Calculated properties

lanthanum polyphosphate (C2221) was studied in DFT (r2SCAN), where its ΔE_f equals -2.73 eV atom⁻¹. Within DFT (r2SCAN), Al3TlRbCs3S8 (Cc) is found to have a ΔE_f of -1.36 eV atom⁻¹. Within DFT (PBEsol), Cd3V14C7 (P-3m1) is found to have a ΔE_f of -0.44 eV atom⁻¹. IrNi3Ac4 (Pmm2) was studied in DFT (r2SCAN), where its ΔE_f equals -0.32 eV atom⁻¹. Within r2SCAN+rVV10, MnPt3Se7 (P-3) is found to have a ΔE_f of -0.48 eV atom⁻¹. Ti4Y3SmO14 (R-3m) was studied in r2SCANh, where its ΔE_f equals -3.67 eV atom⁻¹. CsTbS2 (P63/mmc) was studied in r2SCAN+rVV10, where its ΔE_f equals -2.18 eV atom⁻¹. Within r2SCAN+rVV10, Bi5As11O23 (P1) is found to have a ΔE_f of -1.31 eV atom⁻¹. Pt2ThAs (Pnma) was studied in DFT (r2SCAN), where its ΔE_f equals -1.02 eV atom⁻¹. magnesium carbodiimide (R-3m) was studied in r2SCAN+rVV10, where its ΔE_f equals -0.79 eV atom⁻¹. When it is measured, the formation enthalpy is -61 kcal/mol (298 K). Within r2SCAN+rVV10, MgCl2 (I-42d) is found to have a ΔE_f of -2.10 eV atom⁻¹. Experiment gives MgCl2 (R-3m) a formation enthalpy of -641.7 kJ/mol (298 K, reviewed thermochemical data). Within DFT (r2SCAN), BiAs3O6 (P-1) is found to have a ΔE_f of -1.25 eV atom⁻¹.